| formula | theory | longitudinal elastic wave velocity [km/s] | v_T [km/s] | θ_D [K] | observed |
|---|---|---|---|---|---|
| α-Ti | optB88-vdW | 6.14 | 3.12 | 404 | longitudinal speed of sound 6100 m/s (typical value), transverse speed of sound 3.125 km/s (polycrystal, 295 K), Debye temperature 420 K (α, calorimetric) |
| NaCl-type KI | revPBE+D3 | 2.53 | 1.39 | 121 | longitudinal speed of sound 2.496 km/s (NaCl structure, polycrystal, derived from elastic constants and density, VRH average), transverse speed of sound 1.387 km/s (rock salt, single crystal, 298 K, Hill average of single-crystal constants, ultrasonic pulse), Debye temperature 132 K (cubic) |